Computed values

MACE-MPA-0 (machine-learned potential) predicts that Ir$_3$CoSi$_4$ [Pm] has a bulk modulus of 188 GPa. DFT (LDA) gives WC-type hafnium monosulfide (remark: doubtful) a density of states within about 0.2 eV of the Fermi level of 0.074 states/eV per atom. PET-OMAD-S (machine-learned potential) gives Nb$_3$CN$_2$ [Pmmn] ((001) biaxial strain, ε = -2%) an energy relative to the unstrained cell of 14.01 meV/atom and a mean in-plane stress, positive in tension of -10.58 GPa. DFT-PBEsol gives WHf$_3$O$_8$ [Pmmm] ((001) biaxial strain, ε = +1%) (remark: doubtful: the average over energy may be far from the value at the Fermi level itself, and can even change the other way) a density of states within about 0.4 eV of the Fermi level of 0.402 states/eV per atom. PET-OMAD-S (machine-learned potential) gives GaInSb$_2$ [P3m1] an elastic constant C44 of 18.89 GPa. DFT-PBEsol gives L12 PtFe$_3$ [Pm$\bar{3}$m] (under uniaxial strain of -1% in the [001] direction) a net moment of 1.98 μB per atom. Experimentally, unstrained Fe0.75Pt0.25 (alloy, Fm-3m) has a saturation moment per atom of 2.02 μB (experiment). DFT-PBE gives Al$_4$Rh$_3$ [Cm] a calculated band gap of 0.00 eV. DFT-PBEsol gives strontium aluminum tantalate (Sr$_2$AlTaO$_6$) [P4/mmm] (under uniaxial strain of +1% in the [100] direction) a volume of 12.0 Å³ per atom. SevenNet-l3i5 (machine-learned potential) predicts that CrWTa$_2$P$_4$ [P3m1] has a bulk modulus of 188 GPa. DFT-PBEsol predicts that VGe3 [Pm-3n] (+2.4% uniaxial strain along [111]) has a density of states within about 0.2 eV of the Fermi level of 0.577 states/eV per atom, a spin polarisation near the Fermi level of -35.16 %, a largest spin moment on one atom of 1.367 μB, an energy relative to the unstrained cell of -0.342 meV/atom and a uniaxial stress, positive in tension of -0.370 GPa. RPBE gives a two-dimensional crystal of InAlSeTe$_2$ (remark: doubtful) a work function of 5.19 eV. GLLB-SC gives CuBS2 [I-42d] (-1.2% biaxial strain in the (001) plane) a mean electron mass of 0.44 electron masses. DFT-PBEsol predicts that tetragonal SrTiO3 [I4/mcm] (+2% uniaxial strain along [001]) has a lattice constant a of 5.456 Å, a lattice constant c of 7.965 Å, a density of 5.139 g/cm³, a mean distance to the nearest neighbour of 2.087 Å, a shortest distance from O to its first shell of neighbours of 1.943 Å and a longest distance from O to its first shell of neighbours of 1.991 Å. Measurements on unstrained SrTiO3 (I4/mcm) find a = 5.511, c = 7.796 Å (diffraction). Measurements on unstrained SrTiO3 (phase not stated) find a density of 5110 kg/m³ (single crystal, cubic m3m). DFT-PBEsol predicts that ZnNiZr$_6$ [Pm$\bar{3}$] (under uniaxial strain of -0.8% in the [111] direction) has a lattice constant a of 5.373 Å, a density of 7.188 g/cm³, a mean distance to the nearest neighbour of 2.732 Å, a shortest distance from Zn to its first shell of neighbours of 3.002 Å, a longest distance from Zn to its first shell of neighbours of 3.023 Å and a mean transverse strain of 0.399 %. DFT-PBEsol gives 3R-RhCuO$_2$ ((0001) biaxial strain, ε = +1.5%) a lattice constant a of 3.117 Å, a lattice constant c of 16.75 Å, a density of 7.018 g/cm³, a mean distance to the nearest neighbour of 1.878 Å, a shortest distance from Rh to its first shell of neighbours of 2.043 Å and a longest distance from Rh to its first shell of neighbours of 2.043 Å. Measurements on unstrained RhCuO2 (R-3m) find a = 3.075, c = 17.165 Å (diffraction). PBE+D3(BJ) gives ZnMgS$_{10}$ [C2/m] (using the MgCdS$_{10}$ cell parameters) a mean distance to the nearest neighbour of 2.134 Å and a mean distance from the Zn site to its 6 nearest neighbours of 2.596 Å.